Simulation summary

δ-Y2S3 (space group P21/m) (on the r2SCAN structure) was studied in LC-ωPBE, where its calculated min. direct gap equals 7.20 eV. When it is measured, the band gap is 2.58 eV (monoclinic).
Within HSE06+D3, P2 S8 Zn3 (space group P-4n2, no. 118) is found to have a calculated min. direct gap of 3.42 eV. Experiment gives P2 S8 Zn3 (P-4n2) a band gap of 3.12 eV (optical).